Calculated properties

With DFT (r2SCAN), we obtain for Hf3NbC2As2 (space group P3m1) a cell volume per atom of 15.4 Å3/atom.
With DFT (r2SCAN), we obtain for Au4InBi (space group F-43m) a cell volume per atom of 20.9 Å3/atom.
With r2SCAN+rVV10, we obtain for Ca2La4As3N2 (space group I4/mmm, #139) a cell volume per atom of 25.7 Å3/atom.
Calculations on Ba4As (space group Cm, #8) with r2SCAN+rVV10 yield a cell volume per atom of 49.9 Å3/atom.
With r2SCAN+U, we obtain for HfTiMoO6 (space group P42nm) a cell volume per atom of 11.5 Å3/atom.
Calculations on BaIr4Bi12 (space group Im-3, #204) with r2SCAN+rVV10 yield a cell volume per atom of 27.6 Å3/atom.
Calculations on KY(SeO4)2 (space group C2/m, #12) with DFT (r2SCAN) yield a cell volume per atom of 17.4 Å3/atom.
With DFT (r2SCAN), we obtain for Ni2SiP (space group Pmmn, #59) a cell volume per atom of 12.4 Å3/atom.
With DFT (r2SCAN), we obtain for Ce2Ir5B2 (space group R-3m) a cell volume per atom of 15.2 Å3/atom. In experiments on it, the volume is 15.16 Å³/atom (diffraction).
Calculations on V2Mn3Al (space group Cmmm, #65) with DFT (r2SCAN) yield a cell volume per atom of 13.7 Å3/atom.
With DFT (r2SCAN), we obtain for Ti3Rh2IrGa3 (space group P-62m, #189) a cell volume per atom of 14.9 Å3/atom.
With r2SCAN+rVV10, we obtain for AuAsTe (space group Cm) a cell volume per atom of 24.4 Å3/atom.
With DFT (r2SCAN), we obtain for Li2CaSiS4 (space group I-42m, #121) a cell volume per atom of 19.3 Å3/atom.
Calculations on Cs2Sr3Br8 (space group C2/m, #12) with r2SCAN+rVV10 yield a cell volume per atom of 44.3 Å3/atom.
Calculations on Li2NpO3 (space group Cmmm) with DFT (r2SCAN) yield a cell volume per atom of 12.5 Å3/atom.
With r2SCAN+U, we obtain for Sr3CaFe4O12 (space group Amm2) a cell volume per atom of 11.3 Å3/atom.
Calculations on Mg8CuGa2 (space group C2/m) with DFT (r2SCAN) yield a cell volume per atom of 19.7 Å3/atom.
Calculations on Rb3NbBr8 (space group P63mc, #186) with r2SCAN+rVV10 yield a cell volume per atom of 34.2 Å3/atom.
Calculations on LaSc5Zn4 (space group P4/mmm, #123) with DFT (r2SCAN) yield a cell volume per atom of 20.9 Å3/atom.
Calculations on LaMgRu2Ge2 (space group P4mm, #99) with DFT (r2SCAN) yield a cell volume per atom of 20.0 Å3/atom.
Calculations on MnFeSbO6 (space group P42nm) with r2SCAN+U yield a cell volume per atom of 10.5 Å3/atom.
With DFT (r2SCAN), we obtain for Pa3NpN7 (space group Cmcm, #63) a cell volume per atom of 14.1 Å3/atom.
With r2SCAN+rVV10, we obtain for Ba3BiO (space group Pm-3m, #221) a cell volume per atom of 31.7 Å3/atom.
Calculations on Ta5Nb6Mo (space group Cmmm, #65) with DFT (r2SCAN) yield a cell volume per atom of 17.8 Å3/atom.
With r2SCAN+rVV10, we obtain for Na2Sr3ThS6 (space group C2/m, #12) a cell volume per atom of 25.5 Å3/atom.
Calculations on Cs2Rb2RhO4 (space group C2/m, #12) with DFT (r2SCAN) yield a cell volume per atom of 23.0 Å3/atom.
Calculations on Fe10OF19 (space group Amm2) with r2SCAN+U yield a cell volume per atom of 12.1 Å3/atom.
With DFT (r2SCAN), we obtain for TlInS2-III (space group P63/mmc) a cell volume per atom of 24.2 Å3/atom. Experiment gives TlInS2 (P63/mmc) a volume of 23.43 Å³/atom (diffraction).
Calculations on Y2OS (space group P4/nmm, #129) with DFT (r2SCAN) yield a cell volume per atom of 20.6 Å3/atom.
Calculations on WNi4Pt3 (space group C2/m, #12) with DFT (r2SCAN) yield a cell volume per atom of 12.9 Å3/atom.
Calculations on RbKNpF6 (space group P-31c) with DFT (r2SCAN) yield a cell volume per atom of 22.0 Å3/atom.
With DFT (r2SCAN), we obtain for Ag2Au9Sb (space group P4/mmm, #123) a cell volume per atom of 18.1 Å3/atom.